Formula; Space group; System; Method; Remark; Result; lab value
MnTaP2; #164; -; DFT-PBE; -; net magnetic moment 0.50 μB per atom; -
Cs5RbBr6; #10; -; PET-MAD-S 1.6 (machine-learned potential); -; formation energy -2.12 eV per atom; -
Cs6CdZnBr10; #121; +3% biaxial strain in the (001) plane; DFT-PBE; -; volume 44.2 Å³ per atom; -
ordered FeS0.25Te0.75; #25; +2% biaxial strain in the (100) plane; BLYP; doubtful: it relaxed to a cell whose proportions differ from the given one's by over 8%; "density of states within about 0.2 eV of the Fermi level 0.875 states/eV per atom; spin polarisation near the Fermi level 9.17 %; largest spin moment on one atom 2.703 μB; energy relative to the unstrained cell 13.15 meV/atom; mean in-plane stress, positive in tension 1.303 GPa"; -
ordered Si0.5Sn0.5; #164; -; PET-OMAD-S (machine-learned potential); -; bulk modulus 52 GPa; -
fcc Pt; -; +2.4% biaxial strain in the (111) plane; DFT-PBE; -; "density of states at the Fermi level 1.721 states/eV per atom; mean Fermi velocity 4.374 10⁵ m/s"; -
Ag3Cl2F; #139; -; PBE+D3(BJ); doubtful: it includes the strain energy of another functional's geometry; formation energy -0.61 eV per atom; -
ordered Sn0.5Ge0.5Se; -; isolated sheet; DFT-PBEsol; -; "lattice constant a 4.072 Å; lattice constant b 4.233 Å; mean distance to the nearest neighbour 2.600 Å; height between the outermost atoms 2.672 Å; shortest distance from Se to its first shell of neighbours 2.518 Å; longest distance from Se to its first shell of neighbours 3.042 Å"; -
CaSrHf2O6; #38; -; DFT-PBEsol; -; formation energy -3.47 eV per atom; -
W2MoO9; #65; +1.2% biaxial strain in the (001) plane; DFT-PBEsol; -; volume 15.4 Å³ per atom; -
ZrCoAs; P-42m; -; DFT-r2SCAN; -; "density of states within about 0.4 eV of the Fermi level 0.472 states/eV per atom; energy relative to the F-43m order 461.8 meV/atom"; -
tetragonal PbTiO3; P4mm; +2% biaxial strain in the (110) plane; MACE-MPA-0 (machine-learned potential); -; volume 14.9 Å³ per atom; unstrained PbTiO3 (P4mm): volume 12.68 Å³/atom (298 K, diffraction)
Hf2CuAl3; #8; -3% biaxial strain in the (001) plane; PET-MAD-S 1.6 (machine-learned potential); -; "energy relative to the unstrained cell 26.04 meV/atom; mean in-plane stress, positive in tension -8.598 GPa"; -
Al5P4As; I-4; -; DFT-PBEsol; -; calculated band gap 1.41 eV; -
Pd; #225; at 7.5 GPa; DFT-PBEsol; -; "density of states within about 0.2 eV of the Fermi level 2.056 states/eV per atom; mean Fermi velocity 3.091 10⁵ m/s; melting point 2118 K"; Pd (Fm-3m) at ambient pressure: melting point 1828 K (99.5% pure)
CoNi3Si8; #221; -; DFT-PBE; doubtful; density of states within about 0.4 eV of the Fermi level 0.181 states/eV per atom; -
CsLaNi4As4; #12; -; DFT-PBEsol; -; formation energy -0.52 eV per atom; -
AuAl; #166; -; AM05; -; calculated band gap 0.00 eV; AuAl (monoclinic B31, P21/m): band gap 0 eV (metallic, no gap)
Heusler MnNi2Ge; -; -; DFT-PBE; -; formation energy -0.23 eV per atom; -
InGaTlSb3; #44; -; DFT-PBEsol; doubtful; density of states within about 0.2 eV of the Fermi level 0.049 states/eV per atom; -
AlB2-type NbB2; -; -; DFT-PBE; -; "density of states within about 0.2 eV of the Fermi level 0.357 states/eV per atom; mean Fermi velocity 8.038 10⁵ m/s"; -
Ga3Al3P5As; #25; -; GFN1-xTB (tight binding); -; "shear modulus (Hill average) 33.82 GPa; Young's modulus (Hill average) 85.47 GPa; Poisson's ratio (Hill average) 0.263; Vickers hardness (empirical estimate) 5.107 GPa; longitudinal speed of sound in a polycrystal 5.678 km/s; transverse speed of sound in a polycrystal 3.218 km/s"; -
WC-type NbN; P-6m2; -; DFT-r2SCAN; -; lowest optical phonon at the zone centre (negative if imaginary) 520.6 cm⁻¹; -
Nb2O3Se; P3m1; -; DFT (LDA); -; density of states within about 0.2 eV of the Fermi level 1.012 states/eV per atom; -